Computed values

formula; symmetry; measured; functional; remark; result
Cu2CdO4; Fd-3m; -; r²SCAN; -; "maximum on-site magnetic moment 1.01 μB; saturation magnetization 0.59 T"
orthorhombic UCoO₄; Imma, #74; -; r2SCAN+U; -; "maximum on-site magnetic moment 2.57 μB; saturation magnetization 0.00 T; FM stabilisation energy against the most favourable competing order -1 meV per magnetic atom"
AgNiAsO4; R-3; -; r2SCAN+U; -; "maximum on-site magnetic moment 1.71 μB; saturation magnetization 0.00 T; FM stabilisation energy against the most favourable competing order -4 meV per magnetic atom"
hexagonal InNiGd; P6̄2m, #189; -; r²SCAN; -; "maximum on-site magnetic moment 7.15 μB; saturation magnetization 1.42 T; Fermi-level spin polarization magnitude 4 %; FM stabilisation energy against the most favourable competing order 17 meV per magnetic atom"
monoclinic V₂FeSe₄; P2/m, #10; -; r²SCAN; -; "maximum on-site magnetic moment 3.53 μB; saturation magnetization 0.00 T; Fermi-level spin polarization magnitude 88 %"
orthorhombic Eu₂GeS₄; Ama2, #40; -; PBE; -; "maximum on-site magnetic moment 6.77 μB; saturation magnetization 0.93 T; FM stabilisation energy against the most favourable competing order 1.5 meV per magnetic atom"
monoclinic VPa₂O₆; C2/c, #15; -; r2SCAN+rVV10; -; "maximum on-site magnetic moment 1.82 μB; saturation magnetization 0.32 T; FM stabilisation energy against the most favourable competing order 4 meV per magnetic atom"
monoclinic Mn₃Y₂O₆; C2/m, #12; -; r2SCAN+U; the magnetic order is undecided; "maximum on-site magnetic moment 4.16 μB; saturation magnetization 0.00 T; FM stabilisation energy against the most favourable competing order -35 meV per magnetic atom"
tetragonal Mo₄Sr₃O₁₃; I4/mmm, #139; -; r²SCAN; -; "maximum on-site magnetic moment 0.37 μB; saturation magnetization 0.00 T; Fermi-level spin polarization magnitude 0.0 %; FM stabilisation energy against the most favourable competing order -18 meV per magnetic atom"
tetragonal NbCr₂O₆; P4₂/mnm, #136; -; r2SCAN+U; -; "maximum on-site magnetic moment 2.15 μB; saturation magnetization 0.62 T; Fermi-level spin polarization magnitude 100 %; FM stabilisation energy against the most favourable competing order 35.5 meV per magnetic atom"
hexagonal GdLaF₆; P6̄m2, #187; -; HSE06; -; "maximum on-site magnetic moment 6.89 μB; saturation magnetization 0.78 T; FM stabilisation energy against the most favourable competing order 0.0 meV per magnetic atom"
monoclinic Co₂O₅P; C2/c, #15; -; r2SCAN+U; -; "maximum on-site magnetic moment 2.93 μB; saturation magnetization 0.00 T; FM stabilisation energy against the most favourable competing order -112 meV per magnetic atom"
orthorhombic Cu₄PbBaO₆; C222₁, #20; -; r²SCAN; -; "maximum on-site magnetic moment 0.58 μB; saturation magnetization 0.00 T; FM stabilisation energy against the most favourable competing order -79 meV per magnetic atom"
tetragonal FeMnLaBaO₆; P4/nmm, #129; -; r²SCAN; -; "maximum on-site magnetic moment 3.76 μB; saturation magnetization 0.00 T; FM stabilisation energy against the most favourable competing order -12 meV per magnetic atom"
tetragonal TlMnAs; P4/nmm, #129; -; PBE; -; "maximum on-site magnetic moment 3.27 μB; saturation magnetization 0.00 T; Fermi-level spin polarization magnitude 0.0 %; FM stabilisation energy against the most favourable competing order -211 meV per magnetic atom"
YCo3H2; R-3m; -; r²SCAN; -; "maximum on-site magnetic moment 1.85 μB; saturation magnetization 0.65 T; Fermi-level spin polarization magnitude 40 %"
orthorhombic Ta₂TiNiO₈; Cmm2, #35; -; PBE; -; "maximum on-site magnetic moment 1.53 μB; saturation magnetization 0.00 T; FM stabilisation energy against the most favourable competing order -17 meV per magnetic atom"
monoclinic NbMnPb₂O₆; Cm, #8; -; r2SCAN+rVV10; -; "maximum on-site magnetic moment 3.18 μB; saturation magnetization 0.00 T; FM stabilisation energy against the most favourable competing order -13 meV per magnetic atom"
poitevinite (CuSO₄·H₂O); -; -; r2SCAN+rVV10; -; "maximum on-site magnetic moment 0.72 μB; saturation magnetization 0.00 T; FM stabilisation energy against the most favourable competing order -2 meV per magnetic atom"
rhombohedral CrNaSe₂; R3̄m, #166; ordered moment = 2.3 μB (for Cr, neutron diffraction), saturation moment per atom = 0.75 μB (single crystal, in a saturating field, 2 K, SQUID magnetometry); r²SCAN; -; "maximum on-site magnetic moment 2.97 μB; saturation magnetization 0.42 T; FM stabilisation energy against the most favourable competing order 0.0 meV per magnetic atom"
orthorhombic MoV₃O₈; Cmmm, #65; -; r²SCAN; -; "maximum on-site magnetic moment 1.19 μB; saturation magnetization 0.48 T; FM stabilisation energy against the most favourable competing order 87 meV per magnetic atom"
Li2Mn2OSe2; I4/mmm; -; r²SCAN; -; "maximum on-site magnetic moment 3.93 μB; saturation magnetization 0.00 T; FM stabilisation energy against the most favourable competing order -149 meV per magnetic atom"
tetragonal Al₈Mn₄Th; I4/mmm, #139; -; r²SCAN; -; "maximum on-site magnetic moment 2.93 μB; saturation magnetization 0.00 T; Fermi-level spin polarization magnitude 0.0 %; FM stabilisation energy against the most favourable competing order -7 meV per magnetic atom"
LiBiFe2O6; Fdd2; -; r2SCAN+U; -; "maximum on-site magnetic moment 3.94 μB; saturation magnetization 0.00 T; FM stabilisation energy against the most favourable competing order -7.1 meV per magnetic atom"
monoclinic VFeKO₄; Cc, #9; -; r2SCAN+U; -; "maximum on-site magnetic moment 3.29 μB; saturation magnetization 0.00 T; FM stabilisation energy against the most favourable competing order -6 meV per magnetic atom"
triclinic VMnO₂F₄; P1, #1; -; r2SCAN+U; the magnetic order is undecided; "maximum on-site magnetic moment 3.26 μB; saturation magnetization 0.48 T; FM stabilisation energy against the most favourable competing order 0.3 meV per magnetic atom"
rhombohedral CrO₂H; R3̄m, #166; -; r²SCAN; -; "maximum on-site magnetic moment 2.41 μB; saturation magnetization 0.00 T; FM stabilisation energy against the most favourable competing order -19 meV per magnetic atom"
orthorhombic NiCuK₄S₄; I222, #23; -; r²SCAN; -; "maximum on-site magnetic moment 1.46 μB; saturation magnetization 0.00 T; FM stabilisation energy against the most favourable competing order -10 meV per magnetic atom"
tetragonal CdEu₂Li; I4/mmm, #139; -; r²SCAN; -; "maximum on-site magnetic moment 7.02 μB; saturation magnetization 0.00 T; Fermi-level spin polarization magnitude 0.0 %; FM stabilisation energy against the most favourable competing order -31 meV per magnetic atom"
monoclinic Fe₃Co₆Ge₃O₁₆; C2, #5; -; r²SCAN; -; "maximum on-site magnetic moment 3.63 μB; saturation magnetization 0.89 T; FM stabilisation energy against the most favourable competing order -83 meV per magnetic atom"
CsAgFeF6; C2/c; -; r²SCAN; -; "maximum on-site magnetic moment 3.91 μB; saturation magnetization 0.00 T; FM stabilisation energy against the most favourable competing order -102 meV per magnetic atom"
LiMnNiSn; F-43m; -; r²SCAN; -; "maximum on-site magnetic moment 3.91 μB; saturation magnetization 0.83 T; Fermi-level spin polarization magnitude 30 %; FM stabilisation energy against the most favourable competing order 149.9 meV per magnetic atom"